| Formula | Space group | System | Method | Remark | Calculated energy gap [eV] | experiment |
|---|---|---|---|---|---|---|
| Sc5Rh4Sn | P4/mmm | - | PBEsol | - | 0.00 | - |
| cubic MgBaGe(110) surface | #198 | 10.2 Å slab | r²SCAN | - | 0.45 | - |
| tetragonal Ni2Sc4ZnLi | #123 | - | r²SCAN | - | 0.00 | - |
| monoclinic Pb2NaRbSb2 | #8 | - | HSEsol+SOC | doubtful: the gap is so narrow that the bands may be crossed or inverted | 0.07 | - |
| orthorhombic MoYN3(100) surface | #40 | 5.6 Å slab | PBEsol | - | 1.25 | - |
| PtY2Te | - | (11-20) thin film, thickness ≈ 12 Å, indices referred to the ordered cell, Ni substituted for the outermost Pt | PBEsol | - | 0.00 | - |
| trigonal Nb4Pb2Ba3O15 | #156 | - | PBEsol | - | 2.68 | - |
| monoclinic Al3Zn(010) surface | #12 | 7.0 Å slab | HSE06 | - | 0.00 | - |
| CsNa2Bi | Fm-3m | (110) surface, 5.7 Å film | HSE06 | - | 0.42 | - |
| rhombohedral Sc2CSe(11-20) surface | #160 | 5.6 Å slab | HSE06 | - | 1.57 | - |
| monoclinic MgPb2GeSe2S2 | #5 | - | r²SCAN | - | 0.53 | - |
| monoclinic Tl2NaKO2 | #8 | - | r²SCAN | - | 1.37 | - |
| W4MoS6Te4 | Cm | sheet, 2 layers | HSE06+D3(BJ) | - | 1.23 | - |
| BaMnAs2O8 | C2/m | - | PBEsol+U | not the ground state | 1.42 | - |
| PtZn3 | - | (100) film, about 8 Å thick, with Pd for the outermost Pt | HISS | - | 0.00 | - |
| triclinic CuLi5Sb2S8 | #1 | - | HSE06 | - | 2.36 | - |
| SrAl2S4 | I422 | - | SCAN | - | 4.34 | - |
| monoclinic Ga2In3P2As3(010) surface | #8 | 8.2 Å slab | r²SCAN | - | 1.45 | - |
| NbAuAl | P-6m2 | (11-20) surface, 13.1 Å film | r2SCAN+D3(BJ)+SOC | - | 0.00 | - |
| hexagonal GaNi2Y(10-10) surface | #194 | 10.6 Å slab | HSE06 | - | 0.00 | - |
| monoclinic Al6PAs5 | #8 | - | HSE06 | - | 2.12 | - |
| Zn2CuAl2Te6 | P1 | - | GAM | - | 0.00 | - |
| GaZnScCa | - | (110) thin film, thickness ~7 Å, La replacing the outermost Ca atoms | MS-PBEl | - | 0.00 | - |
| monoclinic AuKCl2 | #12 | - | HISS | - | 5.62 | - |
| Pb2CdTeSe2 | C2 | - | Hartree-Fock | - | 5.15 | - |
| 1T-NbTe2 | - | - | LDA | - | 0.00 | NbTe2 (C2/m): band gap = 0 eV (a metal, no gap) |
| Na2ZrSe3 | C2/m | (010) surface, 6.0 Å film | HSE06 | - | 1.64 | - |
| hexagonal Ti | #191 | - | vdW-DF2 | - | 0.00 | Ti (P63/mmc): band gap = 0 eV (a metal, no gap) |
| orthorhombic CoGdSi3 | #42 | - | PBEsol+DMFT | 4f levels left out | 0.00 | - |
| tetragonal Sn6Co4Ca(001) surface | #121 | 9.3 Å slab | HSE06 | - | 0.00 | - |
| orthorhombic CoRh2W(100) surface | #40 | 8.5 Å slab | HSE06 | - | 0.00 | - |
| tetragonal GaZn2Au(110) surface | #123 | 7.4 Å slab | PBEsol | - | 0.00 | - |